First-principles data

With LAK, we obtain for TaNi2Al (Fm-3m) (on the lattice of HfNi2Al) a density of states within about 0.2 eV of the Fermi level of 0.591 states/eV per atom, a mean Fermi velocity of 3.573 10⁵ m/s and a largest spin moment on one atom of 0.000 μB.
Calculations on full-Heusler LiPd2Si with PBEsol yield a density of states within about 0.2 eV of the Fermi level of 0.422 states/eV per atom and a mean Fermi velocity of 7.560 10⁵ m/s.
With r2SCAN+D3(BJ), we obtain for TaSnSSe3 (No. 156) (+4.5% shear strain between [11-20] and [1-100]) a density of states within about 0.2 eV of the Fermi level of 0.358 states/eV per atom, an energy relative to the unstrained cell of 7.405 meV/atom and a shear stress of 2.233 GPa.
With PBEsol, we obtain for Ti4N (Pm-3m) (on the lattice of Zr4N) a density of states within about 0.2 eV of the Fermi level of 1.358 states/eV per atom, a largest spin moment on one atom of 0.000 μB, a Drude plasma energy (mean over directions) of 2.751 eV, a resistivity times mean free path, ρλ (mean over directions) of 13.44 10⁻¹⁶ Ω m² and a spin polarisation near the Fermi level of -6.63 %.
With optB88-vdW+SOC, we obtain for MnTe (F-43m) a density of states within about 0.2 eV of the Fermi level of 0.641 states/eV per atom, a largest spin moment on one atom of 4.284 μB and a largest orbital moment on one atom, in size of 0.031 μB. When MnTe (P63/mmc) is measured, the ordered moment is 4.62 μB (single crystal, for Mn, 2 K, single-crystal neutron diffraction).
With HSE06, we obtain for ZrCo2P2 (P-3m1) (at 3 GPa) a density of states within about 0.2 eV of the Fermi level of 0.455 states/eV per atom.
Calculations on NbO2At (Cmcm) with PBEsol yield a density of states within about 0.2 eV of the Fermi level of 0.122 states/eV per atom.
Calculations on NbPdGa (No. 187) with r2SCAN+SOC yield a density of states within about 0.2 eV of the Fermi level of 0.634 states/eV per atom and a mean Fermi velocity of 2.597 10⁵ m/s.
Calculations on HfAuCu4 (No. 216) (at 2 GPa) with r2SCAN yield a density of states within about 0.2 eV of the Fermi level of 0.492 states/eV per atom.
With MS2, we obtain for BaAuZn2Si (No. 107) a density of states within about 0.2 eV of the Fermi level of 0.357 states/eV per atom.
With HSE06, we obtain for BaGd2O3 (P-3m1) (remark: not the ground state) a density of states within about 0.2 eV of the Fermi level of 0.242 states/eV per atom, a spin polarisation near the Fermi level of -10.52 % and a largest spin moment on one atom of 6.945 μB.
With MS-B86bl, we obtain for YZr2Rh3 (P4/mmm) (remark: doubtful) a density of states within about 0.2 eV of the Fermi level of 0.878 states/eV per atom.
With HSE06, we obtain for NbCu2Al3 (P4/mmm) a density of states within about 0.2 eV of the Fermi level of 0.296 states/eV per atom.
Calculations on MgPtCuSn (No. 216) with r2SCAN yield a density of states within about 0.2 eV of the Fermi level of 0.240 states/eV per atom and a mean Fermi velocity of 11.48 10⁵ m/s.
Calculations on Ti2GaN (No. 160) with MS-B86bl yield a density of states within about 0.2 eV of the Fermi level of 0.446 states/eV per atom, a mean Fermi velocity of 3.572 10⁵ m/s and an energy relative to the P63/mmc structure of 27.05 meV/atom.
With PBEsol, we obtain for AgCu2SbTe4 (No. 121) (+0.75% biaxial strain in the (110) plane) a density of states within about 0.2 eV of the Fermi level of 0.292 states/eV per atom, an energy relative to the unstrained cell of 0.845 meV/atom and a mean in-plane stress, positive in tension of 0.610 GPa.